Calculated properties

Within SCAN+rVV10, trigonal AlGaInN3 [P3m1, No. 156] (-3% biaxial strain in the (11-20) plane) is found to have a calculated smallest valence-to-conduction band gap at the same k-point of 1.226 eV.

Within SevenNet-l3i5 (machine-learned potential), hexagonal Pd2Ge [P-62m] is found to have a softest optical mode frequency at q = 0 (negative if unstable) of 37.20 cm⁻¹.

monoclinic AgF2Na [P2_1/m, No. 11] was studied in PET-MAD-S 1.6 (machine-learned potential), where its bulk modulus B0 equals 63 GPa.

Within WC, tetragonal AuPt [P4/nmm, No. 129] is found to have a density of states N(E) averaged over approximately EF ± 0.2 eV of 0.992 states/eV per atom and a mean Fermi speed of 3.748 10⁵ m/s.

Within r2SCAN meta-GGA, SrScAg5 [I-4m2] is found to have a softest optical mode frequency at q = 0 (negative if unstable) of 53.00 cm⁻¹.

Within PET-OMat-S (machine-learned potential), cubic Cr3Ru4V [Im-3m, No. 229] is found to have a formation energy of 0.1 eV atom⁻¹.

monoclinic ordered MgLaLiSi1.5Ge0.5 [C2, No. 5] was studied in HSE06 hybrid DFT, where its density of states N(E) averaged over approximately EF ± 0.2 eV equals 0.363 states/eV per atom.

Within rVV10, trigonal Se4Sn3Te2 [P3m1, No. 156] (at 2 GPa) (remark: doubtful: it relaxed to a cell whose proportions differ from the given one's by over 8%; without LO-TO splitting) is found to have a maximum zone-center phonon frequency (no LO-TO splitting) of 184 cm⁻¹.

Within GGA-PBEsol, NaCaLuH6 [P-6] (-1.5% biaxial strain in the (0001) plane) is found to have a softest optical mode frequency at q = 0 (negative if unstable) of 52.44 cm⁻¹, a mean high-frequency relative permittivity of 4.818, a n∞ (orientational average) of 2.195 and a ne − no of 0.027.

Within HSE06 hybrid DFT, rhombohedral H6OsTh [R-3m, No. 166] (at 2 GPa) is found to have a calculated electronic band gap of 3.2 eV.

Within r2SCAN meta-GGA, Cu2ZnSiS4 [Pmn21] (at 2.5 GPa) is found to have an atomic volume of 17 Å³/atom. In the lab, Cu2ZnSiS4 (Pmn21) at ambient pressure shows a volume of 18.26 Å³/atom (296 K, diffraction).

monoclinic AlBiO3 [C2/m, No. 12] (+2% biaxial strain in the (001) plane) was studied in r2SCAN meta-GGA, where its atomic volume equals 12 Å³/atom.

Sc3Bi2Te [C2/m] was studied in HSE06 hybrid DFT, where its calculated electronic band gap equals 0.0 eV.

SnGeAs2 [I-42d] was studied in GGA-PBEsol (remark: without LO-TO splitting), where its maximum zone-center phonon frequency (no LO-TO splitting) equals 248 cm⁻¹.

rhombohedral MoNiO3 [R-3, No. 148] (-2% biaxial strain in the (0001) plane) was studied in PBEsol+DMFT, where its calculated electronic band gap equals 0.0 eV.

Within DD-RSH-CAM+SOC, tetragonal Cu4Lu4O4SSe3 [P4mm, No. 99] (on the lattice of La4Cu4O4SSe3) is found to have a calculated smallest valence-to-conduction band gap at the same k-point of 2.065 eV.

Within HSE06 hybrid DFT, CaZn [Pm-3m] is found to have a density of states N(E) averaged over approximately EF ± 0.4 eV of 0.567 states/eV per atom and a maximum zone-centre vibrational frequency of the computational cell of 169.6 cm⁻¹.

rhombohedral CdMn2O6Sn [R3, No. 146] was studied in r2SCAN meta-GGA, where its ρ_calc equals 6.367 g/cc, its mean distance to the closest neighbouring atom equals 1.994 Å, its lattice parameter along the a axis equals 5.248 Å, its unit-cell parameter c equals 14.33 Å and its average Cd-site bond length (3 nearest neighbors) equals 2.210 Å.

monoclinic ordered In0.25Ga0.75Te0.25Se0.5S0.25 [Cm, No. 8] was studied in HSE06+D3(BJ), where its formation energy equals -0.6 eV atom⁻¹.

Within HSE06 hybrid DFT, MgCdSe2 [P-4m2] (-1.5% biaxial strain in the (100) plane) is found to have a calculated smallest valence-to-conduction band gap at the same k-point of 2.339 eV.

trigonal I6Pb2Zn [P-31m, No. 162] was studied in rVV10 (remark: without LO-TO splitting), where its maximum zone-center phonon frequency (no LO-TO splitting) equals 119 cm⁻¹.

cubic Br3SbSr3 [Pm-3m, No. 221] was studied in HSE06 hybrid DFT, where its lattice parameter along the a axis equals 6.441 Å, its ρ_calc equals 3.880 g/cc and its mean distance to the closest neighbouring atom equals 3.220 Å.

Cr3N [P6322] was studied in GAM (remark: without LO-TO splitting), where its maximum zone-center phonon frequency (no LO-TO splitting) equals 626 cm⁻¹.

triclinic Li2S2ScSe2Tl [P1, No. 1] was studied in HSE06 hybrid DFT, where its atomic volume equals 25 Å³/atom.